Computed values

PET-OMat-S (machine-learned potential) gives cooperite (PtS) a Tr(κL)/3 at 300 K of 58.17 W/mK, a basal-plane (⊥ c) lattice thermal conductivity at T = 300 K of 58.51 W/mK, a lattice contribution to the c-axis thermal conductivity at 300 K of 57.50 W/mK and an average κL at 300 K (isotopically pure) of 60.73 W/mK.
LDA predicts that cubic AlZnMgCa in F-43m (at p = 1.5 GPa) has an electronic DOS in a window of about ±0.2 eV centered on the Fermi energy of 0.293 states/eV per atom and a mean Fermi velocity ⟨vF⟩ of 9.225 10⁵ m/s.
PBEsol gives orthorhombic PtRuMoNb in Pmmm a bulk elastic modulus of 281 GPa.
LDA predicts that Mn2AlB2 MAB phase in Cmmm has an electronic DOS in a window of about ±0.2 eV centered on the Fermi energy of 0.640 states/eV per atom, a spin polarization near EF of 19.65 % and a maximum local spin moment of 0.339 μ_B. Measurements on Mn2AlB2 (Cmmm) find an ordered moment of 0.71 μB (for Mn, at 1.6 K, by neutron diffraction).
TASK predicts that rhombohedral ordered Cd0.8Zn0.2S0.2Te0.8 in R3m has a me* of 0.17 m₀.
LDA predicts that trigonal ordered PbHg0.5Zn0.5S2 in P3m1 has a calculated electronic band gap of 0.66 eV.
PBEsol gives Pd2PtAl in P4/mmm a resistivity ρ at 300 K of 5.9 μΩ·cm.
HSE06 predicts that rhombohedral Sc2MgGeO6 in R3 has a calculated electronic band gap of 6.27 eV.